Simulation summary

Formula, Symmetry, System, Functional, Average volume per atom [Å3/atom], observed
Sn2OFBr, Cmme, -, SevenNet-l3i5+D3(BJ) (machine-learned potential), 20.1, -
CdI2-type SiS₂, -, +0.75% strain applied along the [11-20] axis, r²SCAN+rVV10, 18.3, unstrained SiS2 (I-42d): volume = 21.34 Å³/atom (diffraction)
Ga₅P₃As₂, Cm, at 3 gigapascals, GFN1-xTB (tight binding), 22.0, -
BaTeI, Immm, -, PET-MAD-S 1.6 (machine-learned potential), 44.5, -
CoTi₂H₂, I4/mmm, -, DFT (PBEsol), 9.3, -
Al₂GaBP₄, Amm2, -, MS0, 18.1, -
TaP, R3m, -, AM05, 15.5, -
PdCs₂H₃Cl, Amm2, -, LC-ωPBE, 25.6, -
Cd₃ZnPt₄Ba₄, Imm2, -, DFT (PBEsol), 26.9, -
Bi₂Sn₂S₅, Cm, -, DFT (PBEsol), 25.9, -
Ba6ZrS8, Fm-3m, -, r2SCAN meta-GGA, 33.2, -
zincblende GaAs, F-43m, -, AFQMC, 22.6, volume = 22.59 Å³/atom (diffraction)